| formula | space group | case | theory | remark | result | experiment |
|---|---|---|---|---|---|---|
| trigonal MoTa2SiC4 | P3m1 | - | vdW-DF3-opt2 | - | computed band gap 0.00 eV | - |
| VRe | Imma | on the lattice of VCr | PET-OMat-S (machine-learned potential) | - | incompressibility 475 GPa | - |
| alpha-Sr2VO4 | I4/mmm | -0.75% biaxial strain in the (001) plane | HSE06 | - | computed band gap 0.00 eV | Sr2VO4 (I4/mmm): band gap = 0.2 eV (film, optical conductivity) |
| rhombohedral ordered Mg0.4Cd0.6Se0.6Te0.4 | R3m | - | r²SCAN | - | volume per atom 30.4 Å3/atom | - |
| nickeline (nickel arsenide) | P63/mmc | (10-10) plane strained biaxially by +1.5% | GGA-PBEsol | - | near-Fermi-level density of states (DOS, window half-width ≈ 0.2 eV) 0.563 states/eV per atom; mean Fermi velocity ⟨v_F⟩ 5.541 10⁵ m/s; strain energy E_s 3.290 meV/atom; average in-plane stress (σ_xx + σ_yy)/2 (tensile > 0) 2.563 GPa | - |
| cubic PtCo4Mo | F-43m | - | MACE-MPA-0 (machine-learned potential) | - | incompressibility 219 GPa | - |
| WPd2Cu | Fmmm | - | GGA-PBEsol | doubtful: it relaxed to a cell whose proportions differ from the given one's by over 8% | volume per atom 13.9 Å3/atom | - |
| TaV3Ir2Co4 | Cmmm | - | r²SCAN | - | near-Fermi-level density of states (DOS, window half-width ≈ 0.4 eV) 0.902 states/eV per atom | - |
| rhombohedral In2Hf2C | R-3m | - | MS-B86bl | - | near-Fermi-level density of states (DOS, window half-width ≈ 0.2 eV) 0.365 states/eV per atom | - |
| trigonal AgRbSiCl6 | P312 | pressurized to 2 GPa | r²SCAN | - | strong optical absorption onset E_onset at 10 μm⁻¹ 5.501 eV; optical reflectance for 589 nm light 8.248 %; optical constant n at 589 nm 1.806; extinction coefficient k at 589 nm 0.000; optical constant n at 193 nm 2.180; extinction coefficient k at 193 nm 0.343 | - |
| MgAuF5 | P-1 | - | PET-MAD-S 1.6 (machine-learned potential) | without LO-TO splitting | highest optical phonon frequency at Γ 626 1/cm | - |
| triclinic Pb4H6Cl10Si4 | P-1 | pressurized to 1.5 GPa | LDA | - | computed band gap 1.80 eV | - |